Computed values

CaVF4 in I4_1md, tetragonal, Cl-on-F substitution (next to 1 Ca and 2 V), substituted fraction x = 1/16 | HSE | calculated largest energy gap near the Fermi level: 3.464 eV | calculated energy gap between occupied and unoccupied states: 3.464 eV | cell spin magnetic moment: 12 Bohr magnetons | largest on-site spin moment: 2.473 Bohr magnetons
FeTeO3F in P21/c, neutral Cu interstitial, 48-atom cell | HSE12 (remark: not the ground state) | calculated largest energy gap near the Fermi level: 1.481 eV | calculated energy gap between occupied and unoccupied states: 1.338 eV | cell spin magnetic moment: 39 Bohr magnetons | largest on-site spin moment: 4.245 Bohr magnetons
scheelite-type zirconium orthogermanate, Co-on-Zr substitution, 10% Co substitution | DD-r²SCANH | calculated largest energy gap near the Fermi level: 3.391 eV | calculated energy gap between occupied and unoccupied states: 2.644 eV | cell spin magnetic moment: 5 Bohr magnetons | largest on-site spin moment: 3.424 Bohr magnetons
triclinic bismuth orthoniobate, Sc-on-Nb substitution (site 1 of 2), substituted fraction x = 1/4 | HSE03 (remark: doubtful) | calculated largest energy gap near the Fermi level: 1.685 eV [lab value: BiNbO4 (P-1): optical gap = 3.36 eV (at an unstated temperature, by diffuse reflectance, on a polycrystal)]